Task: estimate the RPBE result for Nb2AlC MAX phase in P63/mmc (pressurized to 3 GPa).
Answer: calculated bandgap energy 0.00 eV
Experimentally, Nb2AlC (P63/mmc) at ambient pressure has a band gap of 0 eV (a metal, no gap).

Task: estimate the DFT (PBE) result for tetragonal LaScNb2O8 in I-4 (-3% axial strain in the [001] direction).
Answer: calculated bandgap energy 3.43 eV

Task: estimate the GW (G0W0@PBE) result for orthorhombic B2NP in Cmm2.
Answer: calculated bandgap energy 1.57 eV

Task: estimate the HSE06@PBE result for Cd3S2Se in P3m1 (+2% uniaxial strain along [0001], other dimensions held).
Answer: calculated bandgap energy 1.38 eV

Task: estimate the GW (G0W0@PBE) result for wurtzite AlN in P63mc.
Answer: calculated bandgap energy 5.65 eV
In the lab, it shows a band gap of 6.2 eV (2H, 300 K).

Task: estimate the r2SCAN meta-GGA result for hexagonal WMoTe4 in P-6m2 (-1.5% (0001) biaxial strain).
Answer: calculated bandgap energy 0.78 eV

Q: What does GW (G0W0@PBE) give for trigonal SnSi4C5 in P3m1 (ε_biax = -3.6% in the (0001) plane, all other strains zero)?
A: The calculated bandgap energy is 0.91 eV.

Q: What does HSE06@PBE give for NaNO2 in Imm2 (-0.8% uniaxial strain along [001])?
A: The calculated bandgap energy is 4.40 eV.
In the lab, unstrained NaNO2 (Imm2) shows an optical gap of 3.14 eV (293.15 K, optical absorption edge).

Task: estimate the PBE0@PBE result for Al3As2Sb in P3m1 (+1% biaxial strain in the (0001) plane).
Answer: calculated bandgap energy 1.64 eV

Task: estimate the AM05 result for tetragonal CaSrZr2O6 in P4/mmm (pressurized to 20 GPa).
Answer: calculated bandgap energy 3.47 eV

Q: What does PW91 give for YCrO4 in I41/a?
A: The calculated bandgap energy is 0.00 eV.

Task: estimate the PBE0@PBE result for scheelite-type zirconium orthosilicate (-1% (100) biaxial strain).
Answer: calculated bandgap energy 7.16 eV
Measurements on unstrained ZrSiO4 (I41/amd) find a band gap of 7.1 eV (estimate from synchrotron-excited luminescence spectra).

Task: estimate the GW (G0W0@PBE) result for MgZnO2 in P-4m2 (at 4 GPa).
Answer: calculated bandgap energy 3.90 eV
As measured, MgZnO2 (alloy, P63mc) has a band gap of 4.5 eV (film).

Q: What does DFT-LDA give for monoclinic Sn4S2TeSe in Pm (+2.4% (001) biaxial strain)?
A: The calculated bandgap energy is 0.68 eV.

Q: What does DFT (PBEsol) give for orthorhombic Sc4PdGe8 in Pmm2 (pressurized to 5 GPa)?
A: The calculated bandgap energy is 0.00 eV.

Task: estimate the GW (G0W0@PBEsol) result for trigonal Zn2SSe in P3m1.
Answer: calculated bandgap energy 2.23 eV

Q: What does DFT (PBEsol) give for cubic Ru3RhN in Pm-3m?
A: The calculated bandgap energy is 0.00 eV.

Q: What does HSE06 hybrid DFT give for Co2TiWO8 in Amm2 (on the lattice of Co2ZrWO8)?
A: The calculated bandgap energy is 2.55 eV.

Task: estimate the GFN1-xTB (tight binding) result for hexagonal WMo3S8 in P-6m2 (-2% (0001) biaxial strain) (remark: doubtful: it relaxed to a cell whose proportions differ from the given one's by over 8%).
Answer: calculated bandgap energy 1.09 eV

Q: What does DFT (PBE) give for trigonal Ta2Si4CGe5 in P3m1?
A: The calculated bandgap energy is 0.00 eV.

Task: estimate the HSE06@PBE result for tetragonal rubidium tetrabromopalladate (Rb2PdBr4) in P4/mmm.
Answer: calculated bandgap energy 2.74 eV

Task: estimate the MS2 result for PtSi in Pmmn.
Answer: calculated bandgap energy 0.00 eV
In the lab, PtSi (B31, Pnma) shows a band gap of 0 eV (a metal, no gap).

Task: estimate the rSCAN result for trigonal AuInAsBr in P3m1 (in the AuInAsI lattice).
Answer: calculated bandgap energy 0.00 eV

Q: What does GFN1-xTB (tight binding) give for orthorhombic W3MoSe8 in Pmm2 (+0.75% (010) biaxial strain)?
A: The calculated bandgap energy is 1.19 eV.

Task: estimate the MS2 result for cubic Ag3Pt in Pm-3m (+0.75% (001) biaxial strain).
Answer: calculated bandgap energy 0.00 eV

Task: estimate the DFT (PBEsol) result for cubic potassium bromide (KBr) in Pm-3m.
Answer: calculated bandgap energy 3.95 eV
Experimentally, KBr (phase not stated) has a band gap of 7.4 eV (single crystal, direct).

Task: estimate the DFT (PBEsol) result for cubic Al5ZnO8 in F-43m.
Answer: calculated bandgap energy 0.00 eV

Q: What does PBE+D3+SOC give for triclinic Ga3Al3AsP5 in P1 (pressurized to 2 GPa)?
A: The calculated bandgap energy is 1.44 eV.

Q: What does HSEsol give for stishovite (silicon dioxide) in P42/mnm?
A: The calculated bandgap energy is 7.46 eV.
Experiment gives SiO2 (P42/mnm) an optical gap of 8.75 eV (single crystal, 290 K, optical absorption threshold).

Task: estimate the HSE06@PBE result for monoclinic InGaO3 in Cm.
Answer: calculated bandgap energy 2.74 eV
When InGaO3 (β-Ga2O3 type, C2/m) is measured, the band gap is 3.3 eV (approximate).

Task: estimate the HSE06 hybrid DFT result for rhombohedral KLaSTe in R3m.
Answer: calculated bandgap energy 2.42 eV

Q: What does WC give for Sr2ZrRuO6 in I4/m (+3.6% biaxial strain in the (001) plane)?
A: The calculated bandgap energy is 0.00 eV.